DFT results

The (001) surface of EuTe (Fm-3m) (6.4 Å film) was studied in DFT-LDA (remark: doubtful), where its density of states within about 0.2 eV of the Fermi energy equals 0.512 states/eV per atom and its spin polarization near EF equals 90.65 %.

A 2D slab of indium monoselenide (InSe) (R3m, rhombohedral) (number of layers: 3) was studied in PBEsol+D3, where its E_vac − E_CBM equals 4.7 eV. Experiment gives InSe (layered, R3m) an electron affinity of 4.45 eV (few layers).

A (11-20) slab of scandium aluminate (ScAlO₃) (R3c, rhombohedral) (d_slab = 5.1 Å) was studied in DFT-LDA, where its E_vac − E_CBM equals 3.1 eV.

Within PBE+D3(BJ), arsenic selenide (As₂Se₃) (C2/m, monoclinic) is found to have an average interlayer spacing of 6.585 Å.

Within revTPSS, a (001) slab of lithium aluminum oxide (LiAlO₂) (P4₁2₁2, tetragonal) (d_slab = 9.4 Å) is found to have an E_vac − E_CBM of 2.3 eV.

A (11-20) slab of PbSnSeTe (R3m, rhombohedral) (d_slab = 8.8 Å) was studied in DFT (PBE), where its E_vac − E_CBM equals 3.8 eV.

A 2D slab of SnZnTe₂ (R3m, rhombohedral) (number of layers: 2) was studied in DFT-LDA (remark: doubtful), where its E_vac − E_CBM equals 5.6 eV.

Within DFT (PBE), K₂NaCl₃ (I4/mmm, tetragonal) is found to have a unit cell dimension a of 4.397 Å, a c of 18.38 Å, a mass per unit volume of 1.940 g/cm3, a mean nearest-neighbor separation of 2.976 Å and a min. internuclear distance of 2.909 Å.

Within r2SCAN meta-GGA, a neutral Si antisite on the C site in Si₄GeC₃ (P-43m, cubic) (64-atom simulation cell) is found to have an average outward breathing displacement of the defect's nearest neighbours of 0.304 Å and a largest displacement of a host atom of 0.309 Å.

Within DFT (PBE), In₂GaAs₃ (P3m1, trigonal) is found to have an atomic volume of 28 Å³/atom.

Within r2SCAN meta-GGA, Hf₄CN₃ (Cmmm, orthorhombic) is found to have a unit cell dimension a of 6.426 Å, a unit-cell parameter b of 9.082 Å and a c of 3.214 Å.

ordered Ba₀.₅Sr₀.₅Si₂ (C222₁, orthorhombic) was studied in r²SCAN+rVV10, where its ΔEf equals -0.5 eV per atom.

Within PET-OMAD-S (machine-learned potential), ordered NbAs₀.₂₅P₀.₇₅ (P1, triclinic) is found to have an atomic volume of 16 Å³/atom.

Within DFT (PBEsol), a Sb atom occupying a S lattice site (next to 1 Cd and 3 Zn) in Cd₃Zn₂S₃Se₂ (Cm, monoclinic) (substitution level 1/9) is found to have a substitutional energy of 2.6 eV.

A (110) slab of rutile-type silicon dioxide (d_slab = 11.8 Å) was studied in PBE+D3(BJ), where its E_vac − E_CBM equals 3.9 eV. Measurements on SiO2 (phase not stated) find an electron affinity of 0.9 eV.

A (010) slab of MnCoSi (Pnma, orthorhombic) (d_slab = 3.5 Å) was studied in r2SCAN meta-GGA, where its density of states within about 0.2 eV of the Fermi energy equals 0.559 states/eV per atom, its spin polarization near EF equals -21.53 % and its largest local spin magnetic moment μ_spin equals 3.414 μB.

A 2D slab of AlB₂N₃ was studied in r2SCAN meta-GGA, where its ΔEf equals -1.2 eV per atom.

A 2D slab of Sb₂SSeTe (R3m, rhombohedral) (number of layers: 2) was studied in DFT-LDA (remark: doubtful), where its VBM depth below vacuum equals 5.1 eV.

A neutral Pt antisite on the Mg site in MgPtO₂ (R-3m, rhombohedral) (pure-element reservoirs, 28-atom supercell) was studied in DFT (PBE), where its formation energy equals 3.1 eV.

Within r2SCAN meta-GGA, the (11-20) surface of Sc2InAlN4 (R-3m) (7.9 Å film) is found to have a surface energy per unit area of 2.4 J/m^2.

Within WC, Y substituting for Mg (site 1 of 2) in MgZn2O3 (P3m1) (1 in 6) is found to have a calculated largest Eg near the Fermi energy of 1.045 eV and a calculated highest occupied to lowest unoccupied eigenvalue gap of 0.000 eV. Measurements on MgZn2O3 (alloy, P63mc) find a band gap of 3.99 eV (film, optical transmission).

Within GW (G0W0 from PBE), HfZr₂TiS₄O₄ (C2, monoclinic) is found to have a calculated bandgap energy of 1.5 eV.

Within DFT (PBEsol), MgS (P63mc) is found to have a unit cell dimension a of 4.003 Å and a c of 26.02 Å.

Within MS2, a neutral Sb interstitial in InGa5P5Sb (P3m1) (36-atom cell, from the pure elements) (remark: doubtful: it includes the strain energy of another functional's geometry) is found to have a formation energy of 3.5 eV.

Within DFT-LDA, a sheet of HfSSe (Cm) (2 layers) is found to have a VBM depth below vacuum of 5.9 eV.

A (100) slab of face-centered tetragonal indium (d_slab = 13.4 Å) was studied in PBEsol+D3(BJ)+SOC, where its WF equals 4.0 eV. When In (tetragonal, In type, I4/mmm) is measured, the work function is 4.08 eV.

A (100) slab of anti-Ruddlesden-Popper Ca₄P₂O (d_slab = 4.5 Å) was studied in r2SCAN meta-GGA, where its surface energy per unit area equals 0.8 J/m^2.

Within vdW-DF-C09, Cd substituting for Ga (site 3 of 3) in InGa3P4 (R3m) (under +3% of biaxial strain in the (0001) plane ({111} on the underlying cubic axes), 1 in 12) (remark: doubtful: it includes the strain energy of another functional's geometry) is found to have a substitutional energy of 1.4 eV.

Within SevenNet-l3i5 (machine-learned potential), a (010) slab of ordered In₀.₅Ga₀.₅N (Cm, monoclinic) (d_slab = 5.1 Å) is found to have a surface energy per unit area of 1.3 J/m^2.

La₄HfZr₃O₁₄ (R-3m, rhombohedral) was studied in MACE-MPA-0 (machine-learned potential), where its polycrystalline shear modulus in the Voigt-Reuss-Hill approximation equals 82.87 GPa, its isotropic Young's modulus in the Voigt–Reuss–Hill (VRH) scheme equals 213.1 GPa, its highest zone-center phonon frequency of the computed cell equals 712.3 cm⁻¹, its enthalpy of mixing ΔH_mix from the Fd-3m end members La₂Zr₂O₇ and La₂Hf₂O₇ equals -0.584 meV per atom, its ν_VRH equals 0.286 and its isotropic aggregate VP equals 6.581 km/s.

A (11-20) slab of wurtzite cadmium sulphide (P6₃mc, hexagonal) (d_slab = 8.3 Å) was studied in r2SCAN meta-GGA, where its surface energy per unit area equals 0.4 J/m^2.

Within HSE06@PBE, ordered Ge₀.₂₅Si₀.₇₅ (P2/m, monoclinic) is found to have a calculated bandgap energy of 0.8 eV.